Calculated properties

Crystal & Symmetry & System & Theory & Remark & Result & experiment \\
\hline
BaFeGe$_{3}$ (barium iron germanide) & I4mm & - & r2SCAN + SOC & - & m$_{orb}$(Fe) for M ∥ a 0.085 μB & - \\
C$_{9}$H$_{6}$O$_{2}$ & P$\bar{1}$ & - & r2SCAN+rVV10 & - & mean Bader charge on hydrogen atoms 0.18 e & - \\
orthorhombic Ni2Mn3Y & Amm2, No. 38 & - & r2SCAN meta-GGA & - & elastic tensor component C$_{11}$ 207 GPa; elastic tensor component C$_{12}$ 67.8 GPa; elastic tensor component C$_{13}$ 65.6 GPa; elastic tensor component C$_{22}$ 137 GPa; elastic tensor component C$_{23}$ 65.7 GPa; elastic tensor component C$_{33}$ 146 GPa & - \\
KCl(001) (rock salt type)/Sb(0001) interface & - & - & r2SCAN+rVV10 & - & interfacial distance 3.51 Å & - \\
NiPt3 & Pnma & - & r2SCAN + SOC & - & anisotropy constant K 4.30 MJ/m³; anisotropy energy E$_{ani}$ 1.6 meV per magnetic atom; magnetocrystalline anisotropy field μ₀H_A 28 T; magnetic hardness parameter √(K/(μ₀M_s²)) 5.94; upper bound on (BH)_max 31 kJ/m³ & - \\
Hf-Ti-Cu-Au compound HfTiCuAu & P4mm & - & r2SCAN meta-GGA & - & EFG V$_{zz}$ (Au) -16.5 ×10²¹ V/m²; η$_{Q}$(Au) 0.00; Au quadrupolar coupling magnitude 218 MHz; highest Au NQR frequency 109 MHz & - \\
GeAsSe & C2/m & - & r2SCAN+rVV10 shifted to the HSE06 gap & - & direct absorption onset at α = 10 μm⁻¹ 2.32 eV & - \\
B2 TiRu & Pm-3m & - & r2SCANh & - & formation energy -0.94 eV/atom & formation enthalpy = -154 kJ/mol (calorimetry) \\
ordered W$_{0.5}$Mo$_{0.5}$Se$_{2}$ & P$\bar{3}$m1 & - & r2SCAN + SOC & The undoped crystal's own electrons and holes change the coefficient by 10 μV/K or more up to 10¹⁸ per cm³ at 900 K, and the second set's often at heavier doping and lower temperature too. Those values hang on the gap, and on giving electrons and holes the same relaxation time. r2SCAN usually makes a gap too narrow. HSE06 gives these bands a gap of 1.31 eV & thermopower S (undoped, T = 900 K) -3 uV/K & - \\
LuTe$_{3}$ (lutetium telluride) & Cmcm & negative charge carriers (e⁻) & r2SCAN + SOC & The undoped crystal's own electrons and holes change the coefficient by 10 μV/K or more up to 10²¹ per cm³ at 300 K, up to 10²¹ at 600 K and up to 10²¹ at 900 K, and the second set's often at heavier doping and lower temperature too. Those values hang on the overlap, and on giving electrons and holes the same relaxation time. r2SCAN can close a real gap & 600 K Seebeck coefficient when doped to 1e+21 carriers per cubic centimeter -4 uV/K & - \\
bilayer with BiOBr on top of BiTeCl & - & - & r2SCAN+rVV10 with HSE06 band edges & this method failed a lab check: barrier for holes & valence band lineup (BiTeCl measured from BiOBr) 0.716 eV & - \\
Y-Ir-Sn compound Y$_{4}$IrSn$_{3}$ & Pmm2 & - & r2SCAN meta-GGA & - & EFG V$_{zz}$ (Ir) 13.3 ×10²¹ V/m²; η$_{Q}$(Ir) 0.36; Ir quadrupolar coupling magnitude 263 MHz; highest Ir NQR frequency 134 MHz & - \\
LaTeCl & P4/nmm & - & r2SCAN + SOC & The undoped crystal's own electrons and holes change the coefficient by 10 μV/K or more up to 10¹⁹ per cm³ at 900 K, and the second set's often at heavier doping and lower temperature too. Those values hang on the gap, and on giving electrons and holes the same relaxation time. r2SCAN usually makes a gap too narrow. HSE06 gives these bands a gap of 0.89 eV & thermopower S (undoped, T = 300 K) -306 uV/K & - \\
CuGaTe$_{2}$ (copper gallium telluride) & P3m1 & valence-band holes & HSE06 + SOC & - & 600 K Seebeck coefficient when doped to 1e+18 carriers per cubic centimeter -30 uV/K; 600 K Seebeck coefficient when doped to 1e+19 carriers per cubic centimeter -20 uV/K; 600 K Seebeck coefficient when doped to 1e+20 carriers per cubic centimeter 54 uV/K; 600 K Seebeck coefficient when doped to 1e+21 carriers per cubic centimeter 45 uV/K & - \\
Ag2ZnIn2S5 & Cm & - & r2SCAN + SOC & The undoped crystal's own electrons and holes change the coefficient by 10 μV/K or more up to 10¹⁸ per cm³ at 600 K and up to 10¹⁹ at 900 K, and the second set's often at heavier doping and lower temperature too. Those values, of which some even have their sign reversed, hang on the gap, and on giving electrons and holes the same relaxation time. r2SCAN usually makes a gap too narrow. HSE06 gives these bands a gap of 1.25 eV & intrinsic electron or hole concentration at 300 K 8.6e+13 per cm³ & - \\
Zr on top of Ga$_{2}$AsSb(110) & - & - & r2SCAN with HSE06 band edges & this method failed a lab check: a barrier's change between two contacts on one III–V crystal; this method failed a lab check: a barrier's change between two nitrides or other such compounds on Si or Ge & n-type SBH 0.10 eV & - \\